Simulation summary

Formula & Space group & measured & Theory & Result \\
\hline
ytterbium palladium germanide (Yb$_2$PdGe$_6$) & Amm2 & Yb2PdGe6 (Cmce): volume = 19.70 Å³/atom (293 K, diffraction) & r²SCAN & cell volume per atom 20.1 Å³ per atom \\
ordered Ba$_{0.5}$Sr$_{0.5}$F$_2$ & P2$_1$/m & - & r²SCAN & net spin moment 0.00 μ_B/atom \\